manganous sulfide (Fm3̄m) was studied in DFT (PBE) (remark: not the ground state), where its volume equals 17 A^3/atom. In the lab, it shows a volume of 17.82 Å³/atom (diffraction).
Ca₃ZrTi₂O₉ (P4/mmm) was studied in MACE-MPA-0 (machine-learned potential), where its formation energy per atom equals -3.2 eV/atom.
Na₂CdPb (F4̄3m) was studied in PET-MAD-S 1.6 (machine-learned potential), where its G_Hill equals 14.53 GPa, its modulus of elasticity (Hill average) equals 37.03 GPa, its C11 equals 37.07 GPa, its C12 equals 22.48 GPa, its C44 equals 22.98 GPa and its Voigt-Reuss-Hill Poisson ratio ν_VRH equals 0.274.
PbSi₃Ge₄ (Amm2) was studied in SevenNet-0 (machine-learned potential) (remark: without LO-TO splitting), where its highest Γ-point phonon frequency equals 340 cm^-1.
Within HSE06@PBE, Suzuki-type Na₆CdCl₈ is found to have a calculated minimum direct band gap of 5.399 eV.
Within DFT (PBE), Sc₈P₃I₃ (C2/m) (-0.5% [001] uniaxial strain) is found to have a maximum distance from Sc to its first-shell neighbors of 3.309 Å and a mean ε_trans of 0.142 %.
Al2B3N5 (R3m) (+3% uniaxial strain along [0001], other dimensions held) was studied in DFT (PBE), where its m_h* (harmonic average over directions) equals 1.015 m0.
Within DFT (PBEsol), Li₂HgGeO₄ (C222₁) (+1.5% [010] uniaxial strain) is found to have a maximum distance from Hg to its first-shell neighbors of 2.291 Å and a mean ε_trans of -0.502 %.
Sn₂Si₄C₃Ge₃ (Cm) (under biaxial strain of -2.4% in the (010) plane) was studied in r2SCAN meta-GGA, where its volume equals 17 A^3/atom.
MoSbI (P6̄m2) was studied in DFT-LDA, where its average DOS within approximately ±0.2 eV of the Fermi level equals 1.078 states/eV per atom.
Within DFT (PBEsol), SrIn₂P₂ (P6₃/mmc) (-3% [0001] uniaxial strain) is found to have a mean ε_trans of 0.725 %.
HfZrN₂ (P6̄m2) was studied in LAK, where its formation energy per atom equals -1.8 eV/atom.